Simulation summary

HSE06 predicts that the (110) face of BaGeMg (P213) (10.2 Å thick film) has a mean nearest-neighbour distance of 2.828 angstrom, a slab thickness between the outermost nuclei of 9.093 angstrom and a shortest nearest-neighbor distance of 2.541 angstrom.
PBEsol gives a Cl_{N} center in CaNRh (P4/mmm) (substitution level 1/8) a density of electronic states g(E) within roughly 0.4 eV on either side of the Fermi level of 0.435 states/eV per atom.
r²SCAN gives a neutral O_{i} center in C3N6Sc2 (C2/m) (33-atom supercell, elemental reference states) a defect formation energy of 0.63 eV.
r²SCAN gives Ru2SiW (P4/mmm) a lattice constant a of 2.856 angstrom, a unit-cell parameter c of 6.601 angstrom, a D_calc of 12.77 g/cm^3, a mean nearest-neighbour distance of 2.546 angstrom and a shortest nearest-neighbor distance of 2.479 angstrom.
optPBE-vdW predicts that Cd substituting for Ga (site 1 of 3) in La4Ga3Sn (Pmm2) (1 in 12) (remark: doubtful: it includes the strain energy of another functional's geometry) has a substitution energy E_sub of 0.86 eV.
TM predicts that Ge substituting for Sn in ScRuPtSn (I-4m2) (1 in 8) (remark: doubtful: it includes the strain energy of another functional's geometry) has a substitution energy E_sub of 0.34 eV.
PBEsol0 gives an Ag_{Cu} center in CuSTeY (R-3m) (12.5% Ag doping) a calculated largest eigenvalue gap in the neighborhood of the Fermi level of 2.638 eV and a calculated gap between the highest occupied and lowest unoccupied levels of 2.638 eV.
PBEsol gives the (010) face of Hf3Ni2Zn9 (Immm) (9.1 Å thick film) a work function φ of 4.48 eV.
r²SCAN predicts that the (11-20) face of As4CaMg5 (P-3m1) (6.4 Å thick film) has a surface energy per unit area of 0.92 J m-2.
HISS+SOC gives the (11-20) face of KLuO2 (P63/mmc) (5.0 Å thick film) a calculated VBM–CBM gap of 3.21 eV.
PBEsol predicts that B2 CoSc has a cell volume per atom of 14.5 Å^3/atom. Experiment gives it a volume of 15.55 Å³/atom (diffraction).
HSE06 gives a S_{O} center (next to 1 Ti) in Ba3O9Ti2Zr (Amm2) (substitution level 1/18) a calculated largest eigenvalue gap in the neighborhood of the Fermi level of 3.169 eV and a calculated gap between the highest occupied and lowest unoccupied levels of 3.169 eV.